{"formula": "Cs2 Hg2 Te4 Zn1", "sg": "Ibam", "case": "start: HSE06", "xc": "G₀W₀@HSE06", "least direct gap by G0W0 from HSE06 [eV]": 2.56, "excess of the least direct gap over the band gap by G0W0 from HSE06 [eV]": 0.18}
{"formula": "β-As2Te3", "sg": "R-3m", "case": "start: HSE06", "xc": "G₀W₀@HSE06", "least direct gap by G0W0 from HSE06 [eV]": 0.36, "excess of the least direct gap over the band gap by G0W0 from HSE06 [eV]": 0.02, "measured": "As2Te3 (monoclinic, C2/m): band gap 1.0 eV (0 K)"}
{"formula": "Bi2MgO6", "sg": "P42/mnm", "case": "start: HSE06", "xc": "G₀W₀@HSE06", "least direct gap by G0W0 from HSE06 [eV]": 1.59, "excess of the least direct gap over the band gap by G0W0 from HSE06 [eV]": 0.00, "measured": "band gap 1.66 eV (trirutile, powder, UV-Vis diffuse reflectance)"}
{"formula": "GeS", "sg": "Cmcm", "case": "start: HSE06", "xc": "G₀W₀@HSE06", "least direct gap by G0W0 from HSE06 [eV]": 1.13, "excess of the least direct gap over the band gap by G0W0 from HSE06 [eV]": 0.12, "measured": "GeS (Pnma): smallest direct gap 1.59 eV (single crystal, 295 K, photoreflectance)"}